1. SrAuIn<sub>2</sub>Ge (No. 107): HSE06 atomic volume 25 Å3/atom
2. Ge<sub>7</sub>C (No. 38): PET-OMat-S (machine-learned potential) atomic volume 21 Å3/atom
3. Cd4Hg3S6Se (R3m), at 4 GPa: HISS+SOC atomic volume 24 Å3/atom
4. Pb4CdSTe4 (R-3m), at 8 GPa: CAM-B3LYP atomic volume 28 Å3/atom
5. Ba<sub>3</sub>SrTaNbO<sub>9</sub> (No. 156): r2SCAN atomic volume 16 Å3/atom
6. NaIO<sub>3</sub> (No. 173): r2SCAN atomic volume 17 Å3/atom [lab value: NaIO3 (Pna21): volume = 14.94 Å³/atom (diffraction)]
7. BaBi<sub>2</sub>S<sub>6</sub> (No. 162): HSE06 atomic volume 30 Å3/atom
8. RbNaMgO<sub>2</sub> (No. 15): MACE-MPA-0 (machine-learned potential) atomic volume 17 Å3/atom
9. Pt<sub>2</sub>P<sub>3</sub>N (No. 4), -4.5% uniaxial strain parallel to [010]: PBEsol atomic volume 14 Å3/atom
10. ZnGa<sub>2</sub>S<sub>4</sub> (No. 111): HSE06 atomic volume 21 Å3/atom
11. Li3SbS4 (I-42m): SevenNet-l3i5 (machine-learned potential) atomic volume 22 Å3/atom
12. MgAg<sub>2</sub>SiS<sub>4</sub> (No. 121): PBEsol atomic volume 21 Å3/atom
13. Na<sub>2</sub>ThAs<sub>2</sub> (No. 164), (11-20) plane strained biaxially by +1.2%: PET-OMat-S (machine-learned potential) atomic volume 27 Å3/atom
14. Cd<sub>2</sub>HgSe<sub>2</sub>Te (No. 8): MACE-MPA-0 (machine-learned potential) atomic volume 33 Å3/atom
15. ZrMoSi<sub>2</sub> (No. 26): PBEsol atomic volume 16 Å3/atom
16. Cu3Au-type VIr<sub>3</sub>, P = 6 GPa: r2SCAN atomic volume 14 Å3/atom [lab value: VIr3 (Pm-3m) at ambient pressure: volume = 13.83 Å³/atom (diffraction)]
17. MgZn<sub>2</sub>S<sub>3</sub> (No. 156), P = 1 GPa: PBEsol+D3 atomic volume 20 Å3/atom
18. NbIr<sub>2</sub>Cu (No. 123): HSE06 atomic volume 14 Å3/atom
19. Cd<sub>5</sub>STe<sub>4</sub> (No. 82): PBEsol atomic volume 32 Å3/atom
20. CrPbS<sub>2</sub> (No. 166): r2SCAN atomic volume 22 Å3/atom
21. Ge<sub>3</sub>Si<sub>2</sub>C<sub>3</sub> (No. 42): MS2 atomic volume 13 Å3/atom
22. Ni<sub>2</sub>PtSe<sub>6</sub> (No. 148): HSE06+D3(BJ) atomic volume 18 Å3/atom
23. MgLaZn<sub>2</sub>In (No. 22): PET-OMat-S (machine-learned potential) atomic volume 23 Å3/atom
24. ScPd<sub>5</sub>Sb (No. 123): r2SCAN atomic volume 17 Å3/atom
25. A15 Mo<sub>3</sub>Ge: LDA atomic volume 14 Å3/atom
26. PdO2 (P-3m1): rVV10 (remark: doubtful: it relaxed to a cell whose proportions differ from the given one's by over 8%) atomic volume 12 Å3/atom
27. La<sub>4</sub>Ga<sub>2</sub>Al<sub>4</sub>SnGe (No. 44): HSE06 atomic volume 25 Å3/atom
28. lithium aluminum selenide (LiAlSe₂) (P3̄m1): PET-OMAD-S (machine-learned potential) atomic volume 18 Å3/atom
29. MgLuYAl (No. 216): r2SCAN atomic volume 24 Å3/atom
30. Li<sub>2</sub>CdSnS<sub>4</sub> (No. 121): r2SCAN atomic volume 23 Å3/atom [lab value: Li2CdSnS4 (Pmn21): volume = 22.48 Å³/atom (296 K, diffraction)]
31. Nb<sub>4</sub>TaW (No. 10): HSE06 atomic volume 17 Å3/atom
32. hexagonal ZnSe, +1% uniaxial strain parallel to [11-20]: PET-OMat-S (machine-learned potential) atomic volume 24 Å3/atom [lab value: unstrained ZnSe (P63mc): volume = 22.39 Å³/atom (diffraction)]